Calculated properties

crystal, symmetry, system, experiment, method, remark, result
KNa2P, R3m, -, -, PBEsol on HSE06 bands + SOC, -, "spherically averaged electron mobility μ_n (300 K) 310.2 cm²/Vs; μ_e,ab (300 K) 310.4 cm²/Vs; 300 K electron mobility along the crystallographic c-axis 309.8 cm²/Vs"
As2CdPb, #115, -, -, LDA, -, K_0 55 GPa
NaRbSb2Zn2, #164, -, -, GAM, -, electron effective mass m* 0.03 m_e
ISeY, #59, -1% biaxial strain in the (001) plane, -, HSE06+D3, -, computed energy gap 3.1 eV
CrPb4, #229, -, -, PBEsol, not the ground state, K_0 47 GPa
Al4NPSb2, #38, -, -, PET-OMat-S (machine-learned potential), -, ΔH_f -0.2 eV atom⁻¹
LiIn2SbS2, I-4m2, -, -, PBEsol, without LO-TO splitting, highest-frequency Γ mode without LO–TO splitting 387 1/cm
CsClF6, R-3, -, -, PBEsol, -, c 7.875 Å; crystal density 3.310 g cm⁻³; mean nearest-neighbour (NN) spacing 1.964 Å
bismuthinite (Bi2S3), Pnma, -1.6% uniaxial strain along [001], unstrained Bi2S3 (Pnma): volume = 24.91 Å³/atom (diffraction), LDA, -, volume 24 Å³/atom
Cr3Hf2Mn, #166, +3.6% uniaxial strain along [11-20], -, r²SCAN, -, volume 15 Å³/atom
AsCaHMg, #129, -, -, PBEsol, -, volume 18 Å³/atom
W2MoSi, P42/mmc, -, -, PBEsol, -, K_0 287 GPa